Calculated properties

Measurements on ZnS (F-43m) at ambient pressure find a volume of 19.78 Å³/atom (diffraction). AM05 predicts that zinc-blende ZnS (F-43m) (at 3 GPa) has a volume of 19 Å³ per atom.
GW (G0W0@PBE) predicts that 2H-Si0.5Ge0.5 (+1.2% biaxial strain in the (0001) plane) has a computed smallest direct gap of 0.686 eV.
Experiment gives RbCl (Fm-3m) a band gap of 8.2 eV (NaCl type). HSE06@PBE gives rock-salt RbCl (Fm-3m) a computed band gap of 6.3 eV.
When LiCl (Fm-3m) is measured, the highest zone-centre phonon is 201 cm⁻¹ (film, far-infrared transmission). DFT (PBEsol) predicts that rock-salt LiCl (Fm-3m) (at 4 GPa) (remark: without LO-TO splitting) has a highest zone-center phonon of 284 cm⁻¹.
Experiment gives unstrained NaF (Fm-3m) a band gap of 11.5 eV. DFT (PBEsol) predicts that rock-salt NaF (Fm-3m) (+1% uniaxial strain along [111]) has a computed smallest direct gap of 6.081 eV.
Experiment gives GaP0.5As0.5 (alloy, F-43m) a band gap of 2.0 eV (300 K). DFT (r2SCAN) gives CuAu-ordered GaP0.5As0.5 a computed band gap of 1.5 eV.
DFT (r2SCAN) predicts that NbWMo2 (Fm-3m) has a density of states within about 0.2 eV of the Fermi level of 0.466 states/eV per atom, a mean Fermi velocity of 7.310 10⁵ m/s, a shear modulus (Hill average) of 117.5 GPa, a Young's modulus (Hill average) of 306.6 GPa, an elastic constant C11 of 475.7 GPa and an elastic constant C12 of 154.5 GPa.
PET-OMAD-S (machine-learned potential) gives ZnCdC2O6 (R-3) a volume of 10 Å³ per atom.